Computed values

- Ag₄GaSn₃Sr₂ in #21, antimony substituting for tin (SbSn) (4-fold site), 1 in 9: rev-vdW-DF2 (remark: doubtful: it includes the strain energy of another functional's geometry) substitution energy -0.13 eV
- CaGeO3 in C2/c: MS0 (remark: doubtful: it includes the strain energy of another functional's geometry) energy of formation -2.51 eV per atom [experiment: CaGeO3 (P-1): formation enthalpy = -1280 kJ/mol (298 K, thermochemical tables)]
- AlIr₂Zn in #123: r2SCAN meta-GGA elastic constant C33 380.4 GPa, elastic constant C44 133.7 GPa, Poisson's ratio (Hill average) 0.284, longitudinal speed of sound in a polycrystal 5.224 km/s, transverse speed of sound in a polycrystal 2.868 km/s, elastic Debye temperature 399.8 K
- CoFe₂MnNi₆Pd₆ in #107: GGA-PBEsol density of states within about 0.4 eV of the Fermi level 1.032 states/eV per atom, spin polarisation near the Fermi level -54.41 %, largest spin moment on one atom 3.427 μB, energy of mixing from MnFePd3Ni3 and CoFePd3Ni3 in the P4mm structure -0.545 meV/atom
- NTi₆ in #12, tungsten substituting for titanium (WTi), 1 in 24: r2SCAN meta-GGA density of states within about 0.4 eV of the Fermi level 0.835 states/eV per atom
- HfTaSi in P4/mbm: HSE03 volume 17.2 Å³ per atom
- Cs2PbZn2S4 in C2/m, Cl substituting for S (3-fold site), 1 in 12: r2SCAN+rVV10 (remark: doubtful: it includes the strain energy of another functional's geometry) substitution energy 0.81 eV
- Ba₆InMg₂(100) surface in #69, 9.1 Å film: r2SCAN+SOC work function 2.50 eV
- CrAlF6 in P-31c: r2SCAN+rVV10 largest spin moment on one atom 2.555 μB
- Al₂CrFeMg₂O₈ in #44: GGA-PBEsol (remark: not the ground state) density 4.068 g/cm³, mean distance to the nearest neighbour 1.906 Å, lattice constant a 5.746 Å, lattice constant b 5.821 Å, lattice constant c 8.260 Å, mean distance from Fe to its 4 nearest neighbours 1.911 Å
- Al₉Pd₁₃ in #164, gold substituting for palladium (AuPd) (site 1 of 4), 1 in 26: HISS density of states within about 0.4 eV of the Fermi level 0.216 states/eV per atom
- Bi₆MoO₁₂ in #148: DFT-LDA calculated widest gap near the Fermi level 1.859 eV, calculated gap between filled and empty levels 1.859 eV
- Al₂LaSc in #123: HSE06 hybrid DFT energy of formation -0.46 eV per atom
- Al₃Fe₂(001) surface in #139, 7.1 Å film: WC net moment 0.00 μB per atom
- La₂O₂Pd(100) surface in #139, 3.9 Å film: vdW-DF2 electron affinity 2.86 eV
- Bi₂MnSr in #5, neutral bismuth-site vacancy (VBi) (8-fold site), 32-atom cell: GGA-PBEsol (remark: doubtful) net spin moment of the cell 0.000 μB, largest spin moment on one atom 3.872 μB